Simulation summary

calcite-type InBO₃ (R-3c, no. 167) was studied in GGA-PBEsol, where its average volume per atom equals 10.5 Å^3/atom. In experiments on it, the volume is 10.36 Å³/atom (296 K, diffraction). TiSiC2 (P3m1) was studied in revPBE (remark: doubtful), where its me* equals 0.30 mₑ. ZnGeN₂ (R-3m, no. 166) (+2.4% biaxial strain in the (0001) plane) was studied in mBJ, where its me* equals 0.38 mₑ. the lead selenide PbSe₂ (P4₂/mnm, no. 136) was studied in r²SCAN, where its density of states within about 0.2 eV of the Fermi energy equals 0.542 states/eV per atom. Within PET-OMat-S (machine-learned potential), the silver copper germanide AgCu₂Ge (Fm-3m, no. 225) is found to have an elastic stiffness c11 of 104.1 GPa, an elastic stiffness c12 of 105.0 GPa and an elastic stiffness c44 of 24.08 GPa. NbMo₂ intermetallic (P-3m1, no. 164) was studied in DFT-LDA, where its basal-plane ρλ equals 6.666 10⁻¹⁶ Ω m² and its c-axis resistivity–mean free path product equals 6.364 10⁻¹⁶ Ω m². CdCS3 (R-3c) was studied in r²SCAN, where its hole conductivity effective mass (directional harmonic mean) equals 0.885 mₑ. 3C-SiC (F-43m) (+1.2% uniaxial strain along [110]) was studied in EDIP (force field), where its strain-induced change in total energy equals 1.741 meV atom⁻¹ and its axial stress under uniaxial loading (tensile positive) equals 4.439 GPa. ordered In₀.₅Al₀.₅Sb (P3m1, no. 156) was studied in GGA-PBEsol, where its average volume per atom equals 31.8 Å^3/atom. Li2AlZn (F-43m) (1 + 1 superlattice) was studied in PBE+D4, where its average volume per atom equals 14.5 Å^3/atom. Within GGA-PBEsol, LiZnP (F-43m) is found to have a formation enthalpy of -0.55 eV per atom. Within GGA-PBEsol, Zr₂Ni intermetallic (I4/mcm, no. 140) (+2.4% uniaxial strain along [100], other dimensions held) is found to have a mean nearest-neighbour distance of 2.681 angstrom, a shortest Ni nearest-neighbour distance of 2.574 angstrom and a longest Ni–neighbour distance in the first coordination sphere of 2.769 angstrom. ferroselite (FeSe₂) (+2% uniaxial strain along [001]) was studied in GGA-PBEsol, where its strain-induced change in total energy equals 4.161 meV atom⁻¹ and its axial stress under uniaxial loading (tensile positive) equals 4.279 GPa. body-centered cubic Sr was studied in r²SCAN, where its density of states within about 0.2 eV of the Fermi energy equals 1.455 states/eV per atom, its Fermi velocity averaged over the Fermi surface equals 2.949 10⁵ m/s, its Drude ħω_p (rms average over x, y and z) equals 2.639 eV and its directionally averaged resistivity–mean free path product equals 27.87 10⁻¹⁶ Ω m². periclase (MgO) was studied in GGA-PBEsol, where its polycrystalline Poisson's ratio ν (Hill average) equals 0.186, its polycrystalline longitudinal elastic wave velocity vl equals 9.526 km/s, its transverse sound velocity vt of the polycrystalline aggregate equals 5.914 km/s and its elastic Debye temperature θD equals 920.8 K. When MgO (Fm-3m) is measured, the Poisson's ratio is 0.185 (isotropic average of measured elastic constants), the longitudinal speed of sound is 9.7 km/s (periclase, 298 K, VRH aggregate from single-crystal moduli), the transverse speed of sound is 6.05 km/s (Voigt-Reuss-Hill average of measured elastic constants) and the Debye temperature is 946 K (limit as T approaches 0 K). Cs2RbCl3 (P-3m1) was studied in GGA-PBE, where its average volume per atom equals 35.9 Å^3/atom.